First-principles data

formula, space group, system, theory, DOS near E_F (about ±0.4 eV) [states/eV per atom], highest spin magnetic moment among all atomic sites [μ_B], lab value
MnB₂, P6/mmm, +1.2% strain applied along the [0001] axis, HSE06, 0.065, 3.297, "unstrained MnB2 (P6/mmm): ordered moment = 2.6 μB (powder, for Mn, neutron diffraction)"